{"formula": "Zr3VN4", "sg": "P4/mmm", "xc": "DFT-LDA", "mean density of states in a window of roughly ±0.4 eV centred on EF [states/eV per atom]": 0.339, "largest atomic spin magnetic moment [μB]": 1.749}
{"formula": "In2GaAlN4", "sg": "I-42m", "case": "neutral Ga-on-Al antisite, 32-atom cell", "xc": "HSE06@PBE", "calculated largest spacing between adjacent energy levels near the Fermi level [eV]": 1.593, "calculated HOMO-LUMO energy gap ΔEHL [eV]": 1.593}
{"formula": "IrTe₂", "sg": "C2/m, no. 12", "case": "(110) surface plane, 9.3 Å thick", "xc": "GGA-PBEsol", "vacuum work function [eV]": 4.97, "experiment": "IrTe2 (P-3m1): work function 5.3 eV (single crystal, (001) face, 298 K, photoemission secondary-electron edge)"}
{"formula": "Zr₂AlN MAX phase", "case": "(101̄0) surface plane, 14.0 Å thick", "xc": "PET-OMAD-S (machine-learned potential)", "surface formation energy [J/m²]": 2.17}
{"formula": "half-Heusler TiPtGe", "case": "cobalt at the platinum position (Co_Pt), substituted fraction x = 1/8", "xc": "PET-OMat-S (machine-learned potential)", "substitution energy [eV]": 0.72}
{"formula": "Sc4AsP3", "sg": "Pm-3m", "xc": "HSEsol", "calculated Eg [eV]": 0.00}
{"formula": "GeHfSiO₆", "sg": "P1, no. 1", "xc": "GGA-PBEsol", "density [g cm⁻³]": 4.359, "average nearest-neighbor distance [Å]": 1.698, "unit-cell parameter a [Å]": 4.936, "lattice constant b [Å]": 5.516, "c-axis lattice parameter [Å]": 5.822, "average bond length from Si to its 4 closest atoms [Å]": 1.634}
{"formula": "CoAgSn₂", "sg": "Pmn2₁, no. 31", "case": "(100) surface plane, 3.9 Å thick", "xc": "r2SCAN meta-GGA", "remark": "doubtful: it includes the strain energy of another functional's geometry", "surface formation energy [J/m²]": 0.69}